DFT results

Crystal; Space group; Case; experimental value; Functional; Result
Ba24Zr5MoO36; P-3; (210) surface; -; r2SCAN meta-GGA; surface energy per unit area 0.64 J/m^2
velikite (SnHgCu2S4); -; -; band gap 0.9 eV (powder, diffuse reflectance), density 5.56 g/cm³ (tetragonal, directly measured, not X-ray); r2SCANh; "calculated Eg^dir 0.59 eV; crystal density 5.61 g/cm3; decomposition energy ΔEd (compound minus competing phases) -13 meV/atom"